Computed values

EAM (force field) gives Mg3Cu5 (space group C222) (remark: without LO-TO splitting) a highest Γ-point phonon frequency of 397 1/cm. PET-OMat-S (machine-learned potential) gives PdAg3 (space group Cmmm) (remark: without LO-TO splitting) a highest Γ-point phonon frequency of 178 1/cm. DFT-PBEsol predicts that Ga3P2Sb (space group P3m1) (keeping the In3P2Sb lattice) (remark: without LO-TO splitting) has a highest Γ-point phonon frequency of 275 1/cm. In experiments on Ga3P2Sb (alloy, F-43m), the highest zone-centre phonon is 335 cm⁻¹ (film, Raman scattering). DFT (LDA) gives MgBi (space group P-6m2) (-1% biaxial strain in the (0001) plane) (remark: without LO-TO splitting) a highest Γ-point phonon frequency of 208 1/cm. PET-OMat-S (machine-learned potential) gives K2TeCl3I3 (space group R3m) (remark: without LO-TO splitting) a highest Γ-point phonon frequency of 229 1/cm. DFT-PBEsol predicts that KNbO3 (space group Pm-3m) ((001) in-plane biaxial strain of -1%) (remark: without LO-TO splitting) has a highest Γ-point phonon frequency of 516 1/cm. Experiment gives unstrained KNbO3 (cubic, Pm-3m) a highest zone-centre phonon of 815 cm⁻¹ (1180 K, LO3 mode, IR reflectance). PET-OMat-S (machine-learned potential) predicts that PdAuBi8 (space group C222) (remark: without LO-TO splitting) has a highest Γ-point phonon frequency of 103 1/cm. DFT (LDA) gives Hf2SiGe (space group Pmmm) (on the lattice of Ti2SiGe) (remark: without LO-TO splitting) a highest Γ-point phonon frequency of 404 1/cm.